Computed values

| Crystal | Symmetry | System | Functional | Theoretical band gap Eg [eV] | experiment |
|---|---|---|---|---|---|
| orthorhombic BaAu2SiS4 | C222_1 | - | HSEsol | 1.69 | - |
| tetragonal TlGaSe2 | I4/mcm | - | HSE06 | 1.06 | TlGaSe2 (monoclinic, C2/c): band gap 1.95 eV (indirect) |
| Ra2HgBi2 | Ibam | - | HSE06 | 0.31 | - |
| monoclinic Hf5Sn2Se12 | C2/m | - | r²SCAN+rVV10 | 0.85 | - |
| Cs2SrSn4Se10 | P1 | - | HSE06 | 2.07 | - |
| monoclinic LiGd2ZnAl2 | C2/m | - | r²SCAN | 0.00 | - |
| cubic Ti4Ta3V | Im-3m | no spin | r²SCAN | 0.00 | - |
| rhombohedral CdAl2ThO6 | R32 | - | HSE06 | 4.65 | - |
| rhombohedral SrGe(BO3)2 | R-3 | - | HSE06 | 6.50 | - |
| orthorhombic Cs2NiO2 | Immm | no spin | r²SCAN+rVV10 | 0.70 | - |
| trigonal CsLiMg2Bi2 | P-3m1 | - | HSE06 | 1.16 | - |
| tetragonal AgIn2AsTe2 | I-4m2 | - | r²SCAN+rVV10 | 0.12 | - |
| orthorhombic KGaO2 | P2_12_12_1 | - | HSE06 | 4.92 | - |
| RbAlTe2 | I-4m2 | - | r²SCAN | 1.56 | - |
| GaTaO4 | Pc | - | DD-r²SCANH with spin-orbit coupling | 5.56 | GaTaO4 (P2/c): band gap 4.61 eV (powder, diffuse reflectance) |
| monoclinic Zr2CuP | P2_1/m | - | PBEsol | 0.00 | - |
| rhombohedral TlYS2 | R-3m | - | HSE06 | 2.05 | - |
| tetragonal Rb3Cd2F7 | I4/mmm | - | HSE06 | 5.61 | - |
| hexagonal MgHfO2 | P6_3/mmc | - | HSE06 | 1.33 | - |
| orthorhombic Rb(ClO4)Ne | Cmcm | - | DD-r²SCANH with spin-orbit coupling | 11.24 | - |
| Li2BeSiO4 | Pc | - | DD-r²SCANH | 10.40 | - |
| orthorhombic K2InCl3 | Cmmm | - | HSE06 | 3.97 | - |
| hexagonal Lu3Pt2CuIn3 | P-62m | - | r²SCAN | 0.00 | - |
| monoclinic KScH2As2O8 | C2/c | - | r²SCAN+rVV10 | 4.83 | - |